Computed values

Bi2 Br3 I1 La2 O4 (#107) by rev-vdW-DF2 → onset energy of strong light absorption (abs. coeff. 10/μm) 3.396 eV, R at 589 nm 21.73 %, 589 nm refractive index 2.747, Im(ñ) at 589 nm 0.004, 193 nm refractive index 1.748, Im(ñ) at 193 nm 1.653
Na2SrO2 (P-3m1) by HSE06 → average volume per atom 15.1 Å³/atom
Ba1 O6 Ru1 V1 (#149), (11-20) surface plane, 7.7 Å slab by r2SCAN+D3(BJ)-ATM (remark: not the ground state) → IP 5.29 eV
K1 S4 Si1 Y1 (#4) by GW (G0W0@r2SCAN) → computed band gap Eg 4.66 eV
Al1 Ba2 Ge4 Mg3 (#115), As substituting for Ge (AsGe) (site 1 of 3), dopant: As, 12.5% by vdW-DF-C09 → density of electronic states g(E) within roughly 0.4 eV on either side of the Fermi level 0.210 states/eV per atom
O6 Pb1 Ra2 Te1 (#225), Bi substituting for Pb (BiPb), 1-in-4 replacement by HSE06 (remark: doubtful: it includes the strain energy of another functional's geometry) → substitution energy 1.73 eV
Ga1 In4 Mg4 (#8) by MS-PBEl → computed band gap Eg 0.00 eV
Hf2 Sb1 (#139), (001) surface plane, 14.2 Å slab by PET-OMat-S (machine-learned potential) → specific surface energy 1.94 J/m^2
Ca3PdZn8 (C2/m), (100) surface, 13.1 Å film by EV93 → density of electronic states g(E) within roughly 0.2 eV on either side of the Fermi level 0.436 states/eV per atom
As2 In8 P5 Sb1 (#38), Se substituting for As (SeAs) (site 2 of 2), dopant: Se, 16.7% by HSE06 → computed width of the largest electronic gap close to EF 0.628 eV, computed gap between the highest occupied and lowest unoccupied levels 0.000 eV
Cu1 Nb5 (#123) by GGA-PBEsol (remark: without LO-TO splitting) → maximum zone-center phonon frequency (no LO-TO splitting) 230 cm⁻¹
Rh1 Sn1 Te1 (#14), (001) surface plane, 12.0 Å slab by HSE06 (remark: doubtful: it includes the strain energy of another functional's geometry) → specific surface energy 0.84 J/m^2
Zr4CN3 (P-3m1), (11-20) surface, 6.4 Å film by GGA-PBEsol → computed band gap Eg 0.00 eV
TiS3, sheet by GGA-PBEsol → electron affinity (EA) 5.16 eV
Al2 As1 Bi1 (#122), neutral vacant Al site (VAl), 32-atom cell, chemical potentials of the pure elements by LDA (remark: doubtful: it includes the strain energy of another functional's geometry) → defect formation energy 2.59 eV
Ca3 Co4 Ga2 (#12), (110) surface plane, 7.6 Å slab by r²SCAN → specific surface energy 1.24 J/m^2
Ag2 Ti1 (#191), (10-11) surface plane, 8.9 Å slab by HSE06 → work function Φ 4.20 eV
In1 O6 Rh1 Sr3 (#167), Ru substituting for Rh (RuRh), 1-in-4 replacement by r2SCAN+rVV10 (remark: doubtful: the cell isn't fully relaxed) → cell spin magnetic moment 1 μB, maximum local spin moment 0.703 μB
Cu3 La4 O4 S4 (#42), neutral vacant Cu site (VCu) (site 2 of 2), 30-atom cell, chemical potentials of the pure elements by HSE06 (remark: doubtful: it includes the strain energy of another functional's geometry) → defect formation energy 1.72 eV
Cl6 Mn1 Rb1 V1 (#149) by GGA-PBEsol → density of electronic states g(E) within roughly 0.2 eV on either side of the Fermi level 0.769 states/eV per atom, spin polarisation near the Fermi level 100 %, arithmetic mean of the Voigt and Reuss shear moduli 8.36 GPa, aggregate Young's modulus Y (VRH) 21.92 GPa, single-crystal elastic constant C11 40.10 GPa, single-crystal elastic constant C12 16.97 GPa
GST124 (#55) by MACE-MPA-0 (machine-learned potential) (remark: doubtful: it includes the strain energy of another functional's geometry) → formation energy from the elements -0.06 eV atom⁻¹; vs observed: GeSb2Te4 (layered tetradymite-like, R-3m): formation enthalpy -79.14 kJ/mol (298 K, silver-saturated, extrapolated from 455-505 K, EMF of galvanic cells)
Au8 Ga3 Sn2 (#12), (100) surface plane, 6.7 Å slab by BEEF-vdW → computed band gap Eg 0.00 eV
LaYO4 (Cm) by MACE-MPA-0 (machine-learned potential) → formation energy from the elements -3.10 eV atom⁻¹
Mo1 W3 (#129) by WC → density of electronic states g(E) within roughly 0.2 eV on either side of the Fermi level 0.490 states/eV per atom
Ni1 Pd3 Pt3 Sn1 (#38) by SOGGA → formation energy from the elements -0.23 eV atom⁻¹
Zn3In2Ge3N8 (Pm), C substituting for N (site 2 of 8), 1 in 16 by SevenNet-0+D3(BJ) (machine-learned potential) → substitution energy 1.87 eV
tetragonal yttrium niobate by HSE06 → unit-cell edge length a 5.187 Å, c-axis length 10.98 Å, calculated density 5.526 g/cm3, average nearest-neighbor distance 1.941 Å, shortest nearest-neighbor distance 1.861 Å; vs observed: a = 5.16, c = 10.89 Å (fergusonite-(Y), scheelite type), density 5.7 g/cm³ (fergusonite, tetragonal, natural mineral)
NbCo4Al5 (P4/mmm) by optB86b-vdW (remark: doubtful: it includes the strain energy of another functional's geometry) → formation energy from the elements -0.56 eV atom⁻¹
bismuth telluride (#160) by HSE06+D3 → average volume per atom 35.1 Å³/atom; vs observed: Bi2Te3 (R-3m): volume 33.87 Å³/atom (diffraction)
Cu4 Pd1 Ta1 (#216), Pt substituting for Pd (PtPd), 1-in-4 replacement by PET-OMAD-S (machine-learned potential) → substitution energy -0.53 eV
Cu4 S5 Se1 Si2 (#8) by HSE06 → computed band gap Eg 2.40 eV
Ag4 Se5 Sn1 (#87), (001) surface plane, 10.9 Å slab by GGA-PBEsol → specific surface energy 0.32 J/m^2